1. Al₂LaLuO₆ (space group I4̄2m, #121): PBE mean atomic volume 10.7 Å3/atom
2. PRe₃ (space group I4̄2m, #121): PET-OMat-S (machine-learned potential) mean atomic volume 14.2 Å3/atom
3. Bi₂GeSe₂Te₂ (space group Imm2, #44): LDA mean atomic volume 30.0 Å3/atom
4. Mg3CdZn2Se6 (space group P3m1): MACE-MPA-0 (machine-learned potential) mean atomic volume 26.5 Å3/atom
5. TaWS3Te (space group P3m1): PBE+D3(BJ) mean atomic volume 19.6 Å3/atom
6. heazlewoodite-type trinickel diselenide, under biaxial strain of -1.5% in the (0001) plane: LDA mean atomic volume 14.1 Å3/atom; vs experiment: unstrained Ni3Se2 (R32): volume = 15.21 Å³/atom (diffraction)
7. AlN₅Sc₂Y₂ (space group R3m, #160), under biaxial strain of +0.75% in the (0001) plane: PET-OMAD-S (machine-learned potential) mean atomic volume 11.9 Å3/atom
8. CdTe (space group P6422), -1% uniaxial strain along [0001]: PET-MAD-S 1.6 (machine-learned potential) mean atomic volume 31.3 Å3/atom; vs experiment: unstrained CdTe (F-43m): volume = 34.01 Å³/atom (diffraction)